Simulation summary

| compound | space group | case | functional | remark | result | observed |
|---|---|---|---|---|---|---|
| Ba1 K1 Nb1 O6 Sn1 | F$\bar{4}$3m, no. 216 | - | DFT (PBEsol) | - | E$_f$ -2.51 eV per atom | - |
| Mg3 Se1 Te2 | Imm2, no. 44 | - | DFT (PBEsol) | - | low-frequency dielectric constant 7.8 | - |
| SiGe | Cm | - | DFT (PBE) | - | volume per atom 22.0 Å^3/atom | - |
| K2SnCl6 | Fm-3m | at 1 GPa | SCAN | - | computed direct gap E$_g$,dir 2.761 eV | - |
| Al1 N3 Sc1 Y1 | P3m1, no. 156 | - | DFT (PBE) | doubtful: it includes the strain energy of another functional's geometry | E$_f$ -1.47 eV per atom | - |
| rhombohedral BiAlO3 | R3c | -1% biaxial strain in the (0001) plane | DFT (PBEsol) | - | a 5.321 Å; c-axis lattice parameter 13.36 Å; mass density 8.638 g/cm3; average nearest-neighbor distance 1.967 Å; minimum first-shell distance around Al 1.876 Å; longest center-to-vertex distance in the Al coordination polyhedron 1.958 Å | unstrained BiAlO3 (R3c): a = 5.375, c = 13.391 Å (powder); unstrained BiAlO3 (perovskite, R3c): density = 8.201 g/cm³ (from unit-cell volume) |
| Al2 Ga1 In1 O6 | P$\bar{3}$m1, no. 164 | +2.25% uniaxial deformation along [0001], cell otherwise fixed | PBE0@PBE | - | computed direct gap E$_g$,dir 5.255 eV | - |
| Ca1 O6 Sr1 Ti1 Zr1 | P4/n, no. 85 | +2.4% axial strain in the [110] direction | DFT (PBE) | - | volume per atom 13.0 Å^3/atom | - |
| Cu3 Ni1 Ru1 | I4mm, no. 107 | (110) plane strained biaxially by -2.4% | DFT (PBEsol) | - | mean density of states in a window of roughly ±0.2 eV centred on E$_F$ 1.001 states/eV per atom; energy relative to the unstrained structure 10.44 meV atom⁻¹; half-trace of the in-plane stress tensor (compression negative) -6.126 GPa | - |
| Br1 Hg1 P1 | Cm, no. 8 | (001) plane strained biaxially by +1.5% | DFT-LDA | - | mean density of states in a window of roughly ±0.2 eV centred on E$_F$ 0.123 states/eV per atom; energy relative to the unstrained structure 4.460 meV atom⁻¹; half-trace of the in-plane stress tensor (compression negative) 1.967 GPa | - |
| Ca1 Ge2 O6 Sr1 | P4/mmm, no. 123 | - | DFT (PBE) | - | mass density 5.503 g/cm3; average nearest-neighbor distance 2.058 Å; a 3.819 Å; c-axis lattice parameter 7.633 Å; average nearest-neighbor distance at the 12-coordinate Ca site 2.676 Å | - |
| Mo2 Ta1 W1 | Fm$\bar{3}$m, no. 225 | - | DFT (PBE) | without LO-TO splitting | highest phonon wavenumber at q = 0 (without LO–TO splitting) 228 cm⁻¹ | - |
| C1 N2 Nb2 Ta1 | P$\bar{6}$m2, no. 187 | - | PET-MAD-S 1.6 (machine-learned potential) | - | single-crystal elastic constant C44 165.9 GPa | - |
| Cd1 Hg1 S4 Zn2 | P1, no. 1 | ordering with Cm symmetry, 46% of pairs unlike | Stillinger-Weber (force field) | - | volume per atom 22.2 Å^3/atom | - |
| Al8 Co1 Y2 | P4/mmm, no. 123 | - | DFT (PBEsol) | - | volume per atom 17.8 Å^3/atom | - |
| As3 In2 N1 Sc2 | I4/mmm, no. 139 | - | r2SCAN meta-GGA | - | E$_f$ -0.68 eV per atom | - |
| ordered Mg$_{0.5}$Zn$_{0.5}$O | R$\bar{3}$m, no. 166 | - | SevenNet-l3i5 (machine-learned potential) | - | Hill shear modulus 66.02 GPa; E$_{VRH}$ 174.3 GPa; ΔE relative to Cm 36.39 meV atom⁻¹; ν$_{VRH}$ 0.320; longitudinal acoustic velocity (polycrystalline average) 6.998 km/s; aggregate shear-wave velocity V$_S$ 3.601 km/s | - |
| Zn4S3Se | P3m1 | +2% biaxial strain in the (0001) plane | DFT (PBE) | - | volume per atom 21.6 Å^3/atom | - |
| ordered Al$_{0.75}$In$_{0.25}$As | P$\bar{4}$3m, no. 215 | -0.5% axial strain in the [110] direction | GFN1-xTB (tight binding) | - | volume per atom 22.6 Å^3/atom | - |
| Ir3 Mn4 Rh1 Si4 | Pm, no. 6 | -2.4% axial strain in the [010] direction | DFT (PBEsol) | - | computed VBM–CBM gap 0.00 eV | - |
| YPtSn | F-43m | - | DFT-LDA | doubtful: it includes the strain energy of another functional's geometry | E$_f$ -1.06 eV per atom | - |
| Ge6 Hf2 Ni3 Pt3 Zr4 | P$\bar{4}$m2, no. 115 | +0.75% shear deformation between [100] and [001] | DFT (PBE) | doubtful: it includes the strain energy of another functional's geometry | energy relative to the unstrained structure 0.274 meV atom⁻¹ | - |
| Ag3 Sn1 | P$\bar{6}$m2, no. 187 | - | WC | - | mean density of states in a window of roughly ±0.2 eV centred on E$_F$ 0.270 states/eV per atom; mean Fermi velocity ⟨v$_F$⟩ 12.34 10⁵ m/s | - |
| Lu1 O4 Ta1 | C2, no. 5 | - | HSEsol | doubtful: it includes the strain energy of another functional's geometry | E − E(P2/c ordering) 74.70 meV atom⁻¹ | - |
| ordered Mg$_{0.5}$Zn$_{0.5}$Se | R3m, no. 160 | - | DFT (PBE) | - | volume per atom 25.2 Å^3/atom | - |
| Ag1 Ir1 | P$\bar{6}$m2, no. 187 | cell parameters taken from CoAg | SCAN | - | mean density of states in a window of roughly ±0.2 eV centred on E$_F$ 1.082 states/eV per atom; largest on-site spin moment 0.001 μ_B | - |
| O2 Sn1 | P6$_3$mc, no. 186 | - | r2SCAN+D3(BJ) | - | volume per atom 12.8 Å^3/atom | O2 Sn1 (P42/mnm): volume = 11.91 Å³/atom (diffraction) |
| Ni1 S3 Sb1 | C2/m, no. 12 | - | r2SCAN+rVV10 | - | volume per atom 19.2 Å^3/atom | - |
| Mn4 N1 | Pm$\bar{3}$m, no. 221 | - | SevenNet-0 (machine-learned potential) | - | volume per atom 10.5 Å^3/atom | volume = 11.57 Å³/atom (diffraction) |
| Ge1 O16 Ti1 Zr6 | C2, no. 5 | (001) plane strained biaxially by -2.4% | r2SCAN meta-GGA | - | longest center-to-vertex distance in the O coordination polyhedron 2.232 Å; ε$_⊥$ (normal to the (001) plane) 3.494 % | - |
| Pb1 Se6 Sn1 Ti2 | P4/mmm, no. 123 | - | rSCAN | - | computed VBM–CBM gap 0.00 eV | - |
| Ga1 In1 O3 | P6$_3$/mmc, no. 194 | cell parameters taken from ScInO$_3$ | DFT (PBE) | doubtful | ε$_∞$ (isotropic average) 5.669; static refractive index n(0) averaged over directions 2.381 | - |